DFT results

r2SCAN meta-GGA predicts that BGa2P3 (P3m1, trigonal) has a harmonic mean of the directional hole effective masses of 0.243 m_e, a G_Hill of 66.85 GPa, an E_VRH of 165.2 GPa, an elastic stiffness coefficient c11 of 186.6 GPa and an elastic stiffness coefficient c12 of 58.12 GPa.

r2SCAN meta-GGA predicts that Sc4HfGeSi2O14 (Cm) has a CBM effective mass of 2.36 m_e.

PBE+D3(BJ) predicts that MoSeTe (P-6m2, hexagonal) (uniaxial strain ε = +2.25% along [1-100]) has a volume of 22 Å³/atom.

Experimentally, unstrained CuV2O6 (triclinic, P-1) has an ordered moment of 0.7 μB (for Cu, 0 K, powder neutron diffraction with NMR extrapolation). DFT (PBEsol) predicts that CuV2O6 (P-1) (+1.5% biaxial strain in the (010) plane, other dimensions held) has a largest local magnetic moment (spin contribution) of 0.562 μB and an energy difference ΔE with respect to the unstrained lattice of 3.168 meV/atom.